| Formula | Space group | System | Functional | Remark | Result | observed |
|---|---|---|---|---|---|---|
| rutile MgF2 | P42/mnm | O substituting for F, under -2.4% of biaxial strain in the (001) plane, 25% O | HSE06@PBE | - | calculated widest gap near the Fermi level 4.025 eV; calculated gap between filled and empty levels 3.331 eV; net spin moment of the cell 1 μB; largest spin moment on one atom 0.508 μB | undoped MgF2 (P42/mnm): band gap = 12.4 eV (reflectance) |
| Hf$_3$GeO$_8$ | P$\bar{4}$3m | Zr substituting for Hf ($\mathrm{Zr_{Hf}}$), 1 of 6 replaced | PBE0 | - | calculated widest gap near the Fermi level 6.454 eV; calculated gap between filled and empty levels 6.454 eV | - |
| half-Heusler BiNiY | F$\bar{4}$3m | Pb substituting for Bi ($\mathrm{Pb_{Bi}}$), 1 of 8 replaced | revPBE | - | calculated widest gap near the Fermi level 0.241 eV; calculated gap between filled and empty levels 0.000 eV | - |
| Al$_3$Ga$_2$InAs$_6$ | Pm | - | LDA | - | calculated widest gap near the Fermi level 0.625 eV; calculated gap between filled and empty levels 0.625 eV | - |
| ScAl₂N₃ (scandium aluminum nitride) | P6₃mc | substitutional mercury impurity at the scandium site, 1 out of 6 | HSE06 | - | calculated widest gap near the Fermi level 3.115 eV; calculated gap between filled and empty levels 0.000 eV; net spin moment of the cell 1 μB; largest spin moment on one atom 0.221 μB | - |
| Cd2SeTe | P3m1 | P substituting for Te, 1 in 9 | PBE | - | calculated widest gap near the Fermi level 0.271 eV; calculated gap between filled and empty levels 0.000 eV | - |
| HgMg$_2$S$_2$Se | P3m1 | Bi substituting for Se ($\mathrm{Bi_{Se}}$), 1 of 4 replaced | HSE06 | doubtful | calculated widest gap near the Fermi level 0.529 eV; net spin moment of the cell 0.000 μB; largest spin moment on one atom 0.000 μB | - |
| AlGa$_2$N$_3$ | P3m1 | - | HSE06@PBE | - | calculated widest gap near the Fermi level 3.438 eV; calculated gap between filled and empty levels 3.438 eV | AlGa2N3 (alloy, P63mc): band gap = 4.09 eV (film, photoluminescence peak) |
| CdBe$_3$S$_2$Te$_2$ | R3m | neutral Cd monovacancy ($\mathrm{V_{Cd}}$), 32-atom supercell | WC | - | calculated widest gap near the Fermi level 2.018 eV; calculated gap between filled and empty levels 0.000 eV | - |
| Zn$_3$Si$_2$GeN$_6$ | P31m | - | SCAN | - | calculated widest gap near the Fermi level 0.365 eV; calculated gap between filled and empty levels 0.227 eV | - |
| TiZr$_2$HfO$_8$ | I$\bar{4}$ | - | r2SCANh | - | calculated widest gap near the Fermi level 4.785 eV; calculated gap between filled and empty levels 4.785 eV | - |
| HfC | P6$_3$mc | N substituting for C ($\mathrm{N_{C}}$) (4-fold site), 1 of 16 replaced | PBEsol | doubtful: the moment doesn't fit the electron count, so bands are partly filled on this k-mesh | calculated widest gap near the Fermi level 0.492 eV; calculated gap between filled and empty levels 0.000 eV | - |
| Sn$_2$CdMgO$_6$ | R3 | - | HSE06+D3(BJ) | - | calculated widest gap near the Fermi level 3.372 eV; calculated gap between filled and empty levels 3.372 eV | - |
| Al$_3$Ga$_2$InN$_6$ | P3m1 | - | LDA | - | calculated widest gap near the Fermi level 1.107 eV; calculated gap between filled and empty levels 1.107 eV | - |
| AlGa$_5$N$_6$ | P3m1 | - | HSE06@PBE | - | calculated widest gap near the Fermi level 3.491 eV; calculated gap between filled and empty levels 3.491 eV | - |
| HfZrS3Se | P3m1 | neutral O interstitial, 24-atom cell | r2SCAN+rVV10 | - | calculated widest gap near the Fermi level 0.847 eV; calculated gap between filled and empty levels 0.847 eV | - |
| M'-TaYO$_4$ | - | Hf substituting for Y ($\mathrm{Hf_{Y}}$), 25% Hf-doped | HSEsol | doubtful: a missing or small moment may come from starting with too little spin, or none | calculated widest gap near the Fermi level 4.759 eV; calculated gap between filled and empty levels 0.000 eV; net spin moment of the cell 0.000 μB; largest spin moment on one atom 0.001 μB | TaYO4 (P2/c): optical gap = 5.1 eV (at an unstated temperature, from absorption and luminescence, on a powder) |
| ordered Ga$_{0.5}$Al$_{0.5}$Sb | R3m | - | PBE | - | calculated widest gap near the Fermi level 0.548 eV; calculated gap between filled and empty levels 0.548 eV | - |
| alpha-quartz GeO2 | P3221 | neutral O vacancy, 27-atom cell | PBEsol+D3(BJ) | - | calculated widest gap near the Fermi level 3.314 eV; calculated gap between filled and empty levels 3.314 eV | undoped GeO2 (hexagonal, quartz type, P3121): band gap = 6.6 eV |
| Na5ReO6 | C2/m | Mg substituting for Na (site 1 of 3), 20% Mg | r2SCAN | - | calculated widest gap near the Fermi level 1.922 eV; calculated gap between filled and empty levels 0.058 eV | - |
| ordered Mg$_{0.25}$Cd$_{0.75}$Te | R3m | As substituting for Te ($\mathrm{As_{Te}}$) (site 1 of 4), 25% As-doped | PBEsol | - | calculated widest gap near the Fermi level 0.514 eV; calculated gap between filled and empty levels 0.000 eV | - |
| ordered Si$_{0.5}$Ge$_{0.5}$ | P1 | neutral Ge antisite on the Si site ($\mathrm{Ge_{Si}}$) (site 6 of 6), 48-atom supercell | PBE | - | calculated widest gap near the Fermi level 0.517 eV; calculated gap between filled and empty levels 0.517 eV | Si0.5Ge0.5 (alloy, amorphous): optical gap = 1.43 eV (film, hydrogenated a-Si,Ge:H, about 50 at.% Ge, magnetron sputtered, Tauc plot) |
| wurtzite SiC | - | Ga substituting for Si ($\mathrm{Ga_{Si}}$), 12.5% Ga-doped | PBEsol | - | calculated widest gap near the Fermi level 2.024 eV; calculated gap between filled and empty levels 0.000 eV | undoped SiC (2H, P63mc): band gap = 3.3 eV (298 K, indirect, approximate) |
| Y$_2$TeO$_6$ | R$\bar{3}$ | neutral Te self-interstitial ($\mathrm{Te_{i}}$), 36-atom supercell | r2SCANh | - | calculated widest gap near the Fermi level 2.571 eV; calculated gap between filled and empty levels 2.571 eV | - |